Boltzmann equation in the hybrid HSE06 run on BaMo2O12P2 [P2_1/c], temperature: 300 finished: mean lattice thermal conductivity at 300 K by the Boltzmann equation in HSE06 = 2.03 W/(m K), lattice thermal conductivity in its worst direction at 300 K by the Boltzmann equation in HSE06 = 1.50 W/(m K), ratio of the best direction's lattice thermal conductivity to the worst's at 300 K by the Boltzmann equation in HSE06 = 2.04, mean width of the phonons, as a share of their frequency, at 300 K by the Boltzmann equation in HSE06 = 2.06 %, share of the lattice thermal conductivity that is tunnelling between modes at 300 K by the Boltzmann equation in HSE06 = 15.88 %
DFT-r2SCAN run on GaY2Te [Cmcm] finished: largest atomic moment = 0.04 μB, magnetisation = 0.02 T, size of the spin polarisation at Fermi level = 8 %
r2SCAN+U run on V2MgO6 [C2/c] finished: magnetic moment = 0.00 μB per atom
r2SCAN+rVV10 run on BaY2ZnO5 [Pnma], (210) surface finished: surface energy = 1.41 J/m²
DFT-r2SCAN run on Sc3MgO [Pm-3m], (221) surface finished: work function = 3.61 eV
r2SCAN+rVV10 run on K3SbS4 [Cmc21], (010) surface finished: ionization energy = 4.46 eV
DFT-r2SCAN run on GdKS4 [P4/nbm] finished: shear modulus = 26 GPa, Young's modulus = 66 GPa
r2SCANh run on TaBiCaO5 [P2_1] finished: electronic permittivity = 4.50, lowest optical vibration at Γ = 53 cm⁻¹, highest vibration at Γ, with the longitudinal shift = 864 cm⁻¹
r2SCAN with the gap of HSE06, with independent particles run on SrMg2N2 [P-3m1] finished: highest principal refractive index at 1310 nm = 2.31
HSE06 with spin-orbit coupling where it matters, averaged at 300 K, over all directions run on B2O3-II finished: mean hole mass in HSE06 = 2.72 mₑ
HSE06 fit to orders, Monte Carlo run on calcite-type VBO3 [R-3c], transition: Curie finished: Curie temperature by the fit to orders in HSE06 = 27 K; vs experiment: Curie temperature 32.5 K (calcite type)
DFT-r2SCAN run on Y6N5 [C2/m] finished: phonon-limited resistivity at 300 K along the best direction in r2SCAN, with any correction for spin-orbit coupling = 23.22 μΩ cm
DFT-r2SCAN run on AlYTeO6 [P-31c] finished: bulk modulus = 166 GPa
r2SCAN+rVV10, harmonic run on dimorphite (As4S3) [Pnma] finished: lowest frequency by r2SCAN with dispersion forces among the waves that double the primitive cell (negative if imaginary) = 17.5 cm⁻¹, highest phonon at Γ without the LO shift by r2SCAN = 375 cm⁻¹, lowest optical phonon at Γ (negative if imaginary) by r2SCAN = 17 cm⁻¹, mean phonon frequency by r2SCAN = 196 cm⁻¹, zero-point energy by r2SCAN = 36.5 meV per atom, ratio of the lowest phonon gap's upper edge to its lower by r2SCAN with dispersion forces (1 if there is no gap) = 1.8; vs experiment: highest zone-centre phonon 368 cm⁻¹ (Raman)
G0W0 from r2SCAN (with r2SCAN's spin-orbit coupling added) run on RhAs2 [P2_1/c] finished: computed least direct gap by G0W0 with spin-orbit coupling = 0.87 eV, computed excess of the least direct gap over the band gap by G0W0 with spin-orbit coupling = 0.16 eV
DFT-r2SCAN run on GaTa2(310) surface [I4/mcm] finished: surface energy = 2.71 J/m²
DFT-r2SCAN run on Sc5SiTe5(001) surface [C2/m] finished: work function = 4.53 eV
DFT-r2SCAN run on Sc4Te5Se [C2/m] finished: volume = 29.1 Å³ per atom
r2SCAN+rVV10 run on AlIn2Sb3 [I-4m2] finished: density = 5.26 g/cm³, energy above competing phases = 8 meV/atom, cohesive energy = 3.11 eV/atom
DFT-r2SCAN run on Mn4CdSe8(210) surface [F-43m] finished: surface energy = 0.37 J/m²
strained cells' levels (r2SCAN, without spin-orbit coupling) run on In5P3S3 [Cm], temperature: 900, bands: hse06, carriers: electrons, doping: 19 finished: electrons' deformation potential = 4.1 eV
DFT-HSE06 run on TaLi7O6 [R3] finished: magnetic moment = 0.00 μB per atom
a photodiode's simulation (drift-diffusion, with HSE06's gap and AMSET on r2SCAN's bands) run on HgMgTe2 [R3m] finished: photodiode bandwidth = 9.17 GHz, bandwidth-efficiency product = 9.17 GHz, saturation current density = 883.8 A/cm², quantum efficiency at 355 nm = 100 %
r2SCAN+rVV10 run on La5AuTe4 [I4/m] finished: computed band gap = 0.00 eV